First-principles data

## CsAgF4 in C2/m
r2SCAN results
volume per atom: 22.3 Å3/atom

## Cs2NaInF6 in Fm-3m
Slack's formula on r2SCAN's elastic constants results
lattice thermal conductivity estimated with the Slack equation at 300 K: 2.3 W/mK

## Ba2 O6 Sn1 Te1 in No. 148
r2SCANh results
calculated band-gap energy: 1.52 eV

## Bi2 Li3 Lu1 in No. 122
r2SCAN results
calculated direct gap E$_{g}$^dir: 1.60 eV

## Nb1 Te3 in No. 63
rev-vdW-DF2 results
E$_{form}$: -0.37 eV per atom

## Mg3Sb2 in P-3m1
PBE results
theoretical density: 3.95 g/cm³
E$_{hull}$ (compound itself excluded from the hull): 6 meV/atom
E$_{coh}$ per atom: 2.35 eV per atom
measured: density = 3.99 g/cm³

## HgSe (mercuric selenide) in No. 78
r2SCAN results
volume per atom: 38.6 Å3/atom
measured: HgSe (F-43m): volume = 28.07 Å³/atom (diffraction)

## Fe1 Ga1 La2 O6 in No. 38
r2SCAN results
calculated band-gap energy: 1.21 eV

## Ga3 Hf5 Ni8 in No. 221
PBE results
volume per atom: 14.8 Å3/atom

## Si1 Ta1 V1 in No. 189
r2SCAN results
total magnetic moment per atom: 0.42 μB/atom

## vacancy-ordered double perovskite potassium hexabromoplatinate
DD-r2SCANH with spin-orbit coupling results
calculated band-gap energy: 2.75 eV

## Bi1 K1 Ra1 in No. 216
r2SCAN+rVV10 results
total magnetic moment per atom: 0.00 μB/atom

## S2Br2 in Aea2
r2SCAN+rVV10 results
volume per atom: 30.2 Å3/atom
measured: volume = 30.02 Å³/atom (diffraction)

## Mg2 Mn1 O6 W1 in No. 14
r2SCAN+U results
theoretical density: 5.95 g/cm³
E$_{hull}$ (compound itself excluded from the hull): 70 meV/atom

## Cd2 O3 Ra3 S2 in No. 160
r2SCAN+rVV10 results
theoretical density: 6.85 g/cm³
E$_{hull}$ (compound itself excluded from the hull): 29 meV/atom
E$_{coh}$ per atom: 4.20 eV per atom

## Be1 Br6 Nb1 in No. 1
HSE06 results
calculated direct gap E$_{g}$^dir: 1.02 eV